DFT results

[r2SCAN+rVV10] Ba2GaSbS5 (space group Pnma), (011) surface, ending in BaS over SbS2, from the bulk band edges: ionization potential = 4.9 eV
[HSE06] CaSnO3 (space group Imma), (101) surface, ending in Ca over 2 O, from the bulk band edges: ionization potential = 5.9 eV [measured: CaSnO3 (Pnma): ionisation energy 8.207 eV (film, 17 nm, in situ UPS)]